DFT results

Formula, Space group, System, Functional, Remark, Result, experimental value
La2Rh2Zn, C2/c, -, BEEF-vdW, -, DOS near EF (about ±0.2 eV) 0.607 states/eV per atom, -
MgSc4PdCu2, R-3m, "(11-20) surface, 7.0 Å film", PBEsol, -, DOS near EF (about ±0.2 eV) 1.098 states/eV per atom, -
Bi5InCa2, I4/mmm, -, AM05, -, DOS near EF (about ±0.4 eV) 0.505 states/eV per atom, -
AgTeI, C2/m, "(110) surface plane, d_slab = 11.7 Å", HISS+SOC, -, workfunction 5.97 eV, -
Ni5Mn2Si, Pbam, "Mo substitutional on Mn, 1 in every 8 substituted", BEEF-vdW, doubtful: it includes the strain energy of another functional's geometry, substitution energy E_sub 1.25 eV, -
CaCuBi, P63mc, "Te substituting for Bi, 1 in 8", r2SCAN, doubtful: it relaxed to a cell whose proportions differ from the given one's by over 8%, DOS near EF (about ±0.4 eV) 0.355 states/eV per atom, -
Ag2CuAsS4, I-4, "Hg substituting for Ag (site 1 of 2), 1 in 8", HSE06, -, theoretical HOMO-LUMO gap 0.000 eV, -
FeB-type TiSi, -, -, r2SCAN, -, a-axis length 6.504 Å; cell length b 3.635 Å; unit-cell edge length c 4.987 Å; mass density 4.279 g/cm^3; mean nearest-neighbor separation 2.476 Å; smallest interatomic separation 2.390 Å, "a = 6.55, b = 3.64, c = 4.99 Å (published cell of synthetic TiSi, on the paper's own axes), density = 4.32 g/cm³ (orthorhombic, theoretical density)"
Pd3CuGa2, P4/mmm, -, PET-OMat-S (machine-learned potential), -, volume 14.5 A^3/atom, -
Pd8Pt, I4/mmm, -, EAM (force field), -, c44 77.43 GPa; Poisson's ratio (Hill) 0.370; polycrystalline longitudinal sound velocity 4.502 km s⁻¹; vt (polycrystal) 2.044 km s⁻¹; θD from elastic constants 280.2 K, -
Cu10ZrSr, Pmmm, "Zn substitutional on Cu (site 2 of 5), 1 in every 20 substituted", MS-PBEl, doubtful: it includes the strain energy of another functional's geometry, substitution energy E_sub -0.29 eV, -
SnSTe, C2, "neutral Te vacancy, calculated in a cell of 36 atoms", HSE06, -, mean outward displacement of first-shell atoms from the defect site -0.397 Å; greatest distance moved by any host atom 0.859 Å, -
InCuRhZr, -, "(110)-oriented slab, film thickness ~9 Å", r2SCAN, -, DOS near EF (about ±0.2 eV) 0.636 states/eV per atom, -
Al3GaInO8, Cm, -, PBEsol, -, DOS near EF (about ±0.4 eV) 0.417 states/eV per atom, -
In3Se4, R-3m, "Ni substitutional on In (3-fold site), 1 in every 12 substituted", r2SCAN, doubtful: it includes the strain energy of another functional's geometry, substitution energy E_sub 1.07 eV, -
Li2CaZrAs4, P4mm, "Mg substituting for Li, 12.5% Mg", PBEsol, -, DOS near EF (about ±0.4 eV) 0.249 states/eV per atom, -